DFT results

| compound | symmetry | case | method | result | measured |
|---|---|---|---|---|---|
| beta-MgMoO4 | C2/m | Mn substituting for Mo (site 2 of 2), 1 in 4 | r²SCAN | computed largest eigenvalue gap in the neighborhood of the Fermi level 1.284 eV; computed energy gap between occupied and unoccupied states 0.435 eV | undoped MgMoO4 (C2/m): band gap = 4.97 eV (single crystal, optical absorption edge) |
| TiHf2C2N | P3m1 | - | r²SCAN | a 3.195 Å; cell length c 7.801 Å | - |